Rb2EuGaSi4O12 (C2/c): calculated and measured properties

Volume: calculated: r2SCAN 15.52 Å³/atom | measured: 15.45 Å³/atom (293 K, diffraction)